As measured, unstrained ZnO (P63mc) has a shear modulus of 45.5 GPa (single crystal, 298 K) and a Young's modulus of 127 GPa (ceramic, 298 K, extrapolated to zero porosity). As measured, unstrained ZnO (wurtzite, P63mc) has a hole mass of 0.59 m_e. When ZnO (F-43m) (+1.2% uniaxial strain along [110]) is calculated with DFT (PBEsol), the harmonic mean of the directional hole effective masses is 0.331 m0, the G_H is 39.09 GPa, the Hill-averaged Young's modulus is 107.6 GPa, the E(ε) − E(0) is 0.468 meV/atom and the uniaxial tensile stress (negative in compression) is 1.343 GPa. We ran AM05 on calcite CCaO3 (No. 167) (+3% uniaxial strain along [0001]) and found that its harmonic mean of the directional hole effective masses is 2.458 m0. We ran LDA+U on O4SiSn (No. 82) (remark: doubtful) and found that its harmonic mean of the directional hole effective masses is 4.553 m0. We ran DFT (PBE) on wurtzite BAs (P63mc) and found that its harmonic mean of the directional hole effective masses is 0.299 m0. We ran DFT (PBE) on rock-salt SrSe (Fm-3m) (+1.5% uniaxial strain along [001], other dimensions held) and found that its harmonic mean of the directional hole effective masses is 0.425 m0, its E(ε) − E(0) is 2.002 meV/atom and its uniaxial tensile stress (negative in compression) is 1.312 GPa. When Ca2N2Zn (No. 139) is calculated with DFT (PBE), the harmonic mean of the directional hole effective masses is 0.798 m0. We ran PBEsol+D3 on AlGaN2 (No. 156) (+2% biaxial strain in the (11-20) plane, other dimensions held) and found that its harmonic mean of the directional hole effective masses is 0.538 m0. We ran DFT (PBEsol) on AlN2Sc (No. 115) and found that its harmonic mean of the directional hole effective masses is 1.862 m0. When β-N3Na (+3% uniaxial strain along [0001]) is calculated with r2SCAN meta-GGA, the harmonic mean of the directional hole effective masses is 2.166 m0, the E(ε) − E(0) is 3.748 meV/atom and the uniaxial tensile stress (negative in compression) is 2.848 GPa. When CaAlSiH (P3m1) (on the lattice of SrAlSiH) is calculated with DFT-LDA (remark: doubtful: the gap is so narrow that the bands may be inverted), the harmonic mean of the directional hole effective masses is 0.308 m0. In the lab, unstrained O2Sn (P42/mnm) shows a shear modulus of 98 GPa (polycrystal, ultrasonic), a Young's modulus of 263 GPa (298 K), a C11 of 262 GPa (single crystal, ultrasonic pulse superposition) and a C12 of 177 GPa (single crystal, ultrasonic pulse superposition). We ran DFT (PBEsol) on cassiterite (O2Sn) (-0.5% biaxial strain in the (001) plane) and found that its harmonic mean of the directional hole effective masses is 1.388 m0, its G_H is 88.57 GPa, its Hill-averaged Young's modulus is 231.4 GPa, its elastic tensor component C11 is 237.2 GPa and its elastic tensor component C12 is 172.1 GPa. We ran DFT (PBEsol) on Al2O7Rb2Sb2 (No. 164) (on the lattice of K2Sb2Al2O7) and found that its harmonic mean of the directional hole effective masses is 3.831 m0. We ran revTPSS on rock-salt HNa and found that its harmonic mean of the directional hole effective masses is 1.529 m0. When GeNNaO (No. 160) is calculated with vdW-DF2, the harmonic mean of the directional hole effective masses is 1.577 m0. When BGaNP (No. 156) (-3% biaxial strain in the (0001) plane) is calculated with DFT (PBEsol), the harmonic mean of the directional hole effective masses is 0.398 m0, the G_H is 126.7 GPa, the Hill-averaged Young's modulus is 314.9 GPa, the elastic tensor component C11 is 417.7 GPa and the elastic tensor component C12 is 120.8 GPa. When AlBGa2N4 (No. 111) is calculated with DFT (PBE), the harmonic mean of the directional hole effective masses is 0.628 m0. When C2GeSi (No. 160) (+0.8% biaxial strain in the (0001) plane) is calculated with DFT (PBEsol), the harmonic mean of the directional hole effective masses is 0.385 m0, the G_H is 146.0 GPa, the Hill-averaged Young's modulus is 341.1 GPa, the elastic tensor component C11 is 404.9 GPa and the elastic tensor component C12 is 64.09 GPa. When B1 CsF is calculated with DFT (PBEsol), the harmonic mean of the directional hole effective masses is 1.820 m0. When Ruddlesden-Popper O4Sr2Ti (No. 139) (-3% biaxial strain in the (001) plane) is calculated with WC, the harmonic mean of the directional hole effective masses is 1.348 m0, the E(ε) − E(0) is 24.54 meV/atom and the direction-averaged in-plane stress σ_ip (positive for tension) is -10.41 GPa. Experiment gives unstrained SiC (3C, F-43m) a hole mass of 0.45 m_e. We ran GFN1-xTB (tight binding) on 3C-SiC (F-43m) (-1% uniaxial strain along [110]) and found that its harmonic mean of the directional hole effective masses is 0.726 m0, its E(ε) − E(0) is 1.245 meV/atom and its uniaxial tensile stress (negative in compression) is -3.566 GPa. When ScGaN2 (P3m1) is calculated with DFT (PBEsol), the harmonic mean of the directional hole effective masses is 2.332 m0, the G_H is 58.25 GPa, the Hill-averaged Young's modulus is 155.5 GPa, the elastic tensor component C11 is 259.2 GPa and the elastic tensor component C12 is 121.0 GPa. We ran DFT (PBE) on Br3FRb4 (No. 221) (remark: doubtful) and found that its harmonic mean of the directional hole effective masses is 7.152 m0. In experiments on unstrained CdSe (P63mc), the hole mass is 0.6 m_e (density-of-states). We ran WC on sphalerite-type CdSe (+2.4% biaxial strain in the (111) plane) and found that its harmonic mean of the directional hole effective masses is 0.228 m0. When delta-AlHO2 (No. 31) (+3% biaxial strain in the (001) plane, other dimensions held) is calculated with PBE+D3(BJ) (remark: doubtful), the harmonic mean of the directional hole effective masses is 1.958 m0.